Compound & Space group & System & Theory & CBM depth below vacuum [eV] & experiment \\
\hline
BN & Fmm2 & sheet, 4 layers & LDA & 2.4 & BN (cubic, F-43m): electron affinity -0.3 eV \\
β-GaS & P63/mmc & sheet, 3 layers & PBE+D3(BJ) & 4.0 & - \\
In3P2Sb & P3m1 & (11-20) surface, 4.3 Å film & PBEsol & 3.6 & - \\
monoclinic InTaS₂Se₂ & P2₁/c, no. 14 & (001)-oriented surface, 9.5 Å film & r²SCAN & 4.7 & - \\
cubic SrTe₂ & Pa-3, no. 205 & (001)-oriented surface, 15.9 Å film & PBE & 3.5 & - \\
MoSe2 & - & V substituting for Mo in a sheet, 14.3% V & SCAN & 5.4 & - \\
bronze-phase TiO₂ & - & (001)-oriented surface, 12.7 Å film & HSE03 & 4.0 & TiO2 (phase not stated): electron affinity 4.1 eV (from conduction band minimum versus vacuum) \\
α-GeSe & Pnma & sheet, 4 layers & optB86b-vdW & 3.8 & GeSe (Pnma): electron affinity 4.27 eV (ionisation energy less the band gap) \\